{"compound": "MgCd₂ZnO₄", "space_group": "P3m1, #156", "method": "AM05", "reciprocal of the direction-averaged inverse hole effective mass [m_0]": 0.335}
{"compound": "Ba₂LaNbO₆", "space_group": "C2/m, #12", "method": "GGA-PBEsol", "calculated band gap [eV]": 3.1}
{"compound": "NaBaBi", "space_group": "P-62m", "method": "GGA-PBEsol", "mean atomic volume [Å³/atom]": 36, "experiment": "volume 36.16 Å³/atom (diffraction)"}
{"compound": "zircon-type LuPO₄", "method": "MACE-MPA-0 (machine-learned potential)", "energy per atom referenced to the P6222 structure [meV atom⁻¹]": -63.28}
{"compound": "cubic perovskite SrFeO₃", "space_group": "Pm3̄m, #221", "method": "GGA-PBE", "total magnetic moment per atom [μ_B/atom]": 0.7, "experiment": "saturation moment per atom 0.7 μB (in a saturating field, 4 K, pulsed-field magnetization along [111])"}
{"compound": "WTi₂CrN₄", "space_group": "P3̄m1, #164", "method": "SevenNet-0 (machine-learned potential)", "remark": "not the ground state", "c11 [GPa]": 507.8, "c12 [GPa]": 386.5, "c13 [GPa]": 300.7, "c33 [GPa]": 587.3, "c44 [GPa]": -30.92}
{"compound": "HfZr₃O₈", "space_group": "Pmm2, #25", "system": "+3% biaxial (010) strain at constant perpendicular cell length", "method": "GLLB-SC", "calculated band gap [eV]": 7.1}
{"compound": "CsPt₂S₃", "space_group": "R3̄m, #166", "method": "r2SCAN meta-GGA", "reciprocal of the direction-averaged inverse hole effective mass [m_0]": 1.338}